Crystal  Space group  Case  Theory  Remark  Calculated energy band gap [eV]  observed
Co2MnMg  P4/mmm, #123  -2.25% equibiaxial strain in (001), other strain components zero  HSE03  doubtful: it relaxed to a cell whose proportions differ from the given one's by over 8%  0.00  -
MgNaAsO4  I-4, #82  -  HSE12s  -  6.17  -
cubic strontium titanate  Pm-3m, #221  -  r²SCAN  -  2.26  band gap = 3.3 eV (perovskite)
IrRh5  P4/mmm, #123  -  MS-PBEl  -  0.00  -
AgLi3Cl4  I-42m, #121  -  GGA-PBEsol  -  3.58  -
Hg2MgSe2Te  Imm2, #44  -  CAM-B3LYP  -  3.12  -
rock-salt calcium oxide  -  -  HSE06  -  5.32  band gap = 7.0 eV
AuScSe2  R3m, #160  -  HSE06  -  1.06  -
Ca3SSe2  P-3m1, #164  pressurized to 0.5 GPa  HSE06  -  3.05  -
Hf2N2Se  P63/mmc, #194  keeping the Hf2N2S lattice  HISS  -  1.89  -
HgKLiTe  F-43m, #216  -  DSH  -  1.74  -
Ca5SrO6  C2/m, #12  -1.5% equibiaxial strain in (001), other strain components zero  GGA-PBEsol  -  3.42  -
Si3GeC6  Cm  -1.5% biaxial strain in the (100) plane  LAK  -  1.21  -
InPbAgS3  Cm, #8  -  HISS+SOC  -  2.50  -
Cs5F4Cl  C2/m, #12  -  HSE06  -  6.54  -
InPS3Se  P1, #1  -  revTPSS  -  2.32  -
SnScIO6  P312, #149  +2.4% (0001) biaxial strain  HISS  -  2.57  -
K3RbN4F2  Cm, #8  -  HSE06  -  0.00  -
PdLiKO2  C2/m, #12  -  TPSS  -  1.43  -
Mo2Nb  Cmcm, #63  pressurized to 2 GPa  HSE06  -  0.00  -
BiAsSe3  R3m, #160  pressurized to 3 GPa  r2SCAN+rVV10  -  0.37  -
Al4NP2As  P-4m2, #115  keeping the Ga4NP2As lattice  HSE06  -  1.61  -
IrRuCaAs2  I-4m2, #119  -  LDA  -  0.00  -
SrGa3Al4  P4/mmm  -  HSE12  -  0.00  -
W3Rh5  Amm2  -  HSE12  -  0.00  -
Cd2MgS2Se  Imm2, #44  -  GGA-PBEsol  -  1.36  -
In4LaCa  Imm2, #44  -3% uniaxial deformation along [100]  r2SCAN+D3(BJ)-ATM  -  0.00  -
Ga3AlCaO7  P1, #1  -  rev-vdW-DF2  -  2.91  -
cobalt distannide  I4/mcm, #140  -  SG4  -  0.00  -
hexagonal palladium monotelluride  -  -2.25% [0001] uniaxial strain, lateral dimensions fixed  HISS  -  0.00  unstrained PdTe (NiAs type, P63/mmc): band gap = 0 eV (a metal, no gap)
CsH2N  Cm, #8  -  r²SCAN  -  2.39  -
ZnRbSb  P-6m2, #187  keeping the KZnSb lattice  GW (G₀W₀@HSE06)  -  1.52  -